r2SCAN meta-GGA predicts that V2B2P (space group P-6m2) has an energy of formation of -0.9 eV per atom.

r2SCAN meta-GGA predicts that yavapaiite-type BaZr(PO4)2 has an energy of formation of -3.1 eV per atom.

r²SCAN+rVV10 predicts that SrFeP (space group P4/nmm) has a density of 4.27 g/cm³, a cohesive energy of 4.21 eV/atom and a states at Fermi level of 0.462 per eV per atom.

r2SCAN meta-GGA predicts that LuYCu2S4 (space group P3m1) has a static permittivity of 14.

r2SCAN meta-GGA predicts that RbK2Li(SO4)2 (space group P-3m1) (remark: without LO-TO splitting) has a top optical phonon of 1198 cm⁻¹.

HSE06 hybrid DFT gives Cs2PoSeS (space group Cc) a calculated least direct gap of 1.57 eV and a calculated band gap with spin-orbit coupling of 1.40 eV.

isotropic Eliashberg theory in PBEsol predicts that Hf2Ta5In (space group P4/mmm) has a superconducting temperature by isotropic Eliashberg theory of 6.4 K.

r2SCAN meta-GGA predicts that Ba2CaTi3O9 (space group Pmm2) has an energy of formation of -3.4 eV per atom.

r2SCAN meta-GGA gives Ti2Hg5C (space group P-3m1) a net moment of 0.0 μB per atom.

r²SCAN+rVV10 gives Ca4BiTe2I (space group Cmmm) a net moment of 0.0 μB per atom.

r2SCAN meta-GGA predicts that Hg3Ge3Si5O17 (space group P1) has a calculated band gap of 2.8 eV.

r2SCAN meta-GGA predicts that La2Zn5Pb (space group Cmcm) has a volume of 22 Å³ per atom. As measured, it has a volume of 21.98 Å³/atom (200 K, diffraction).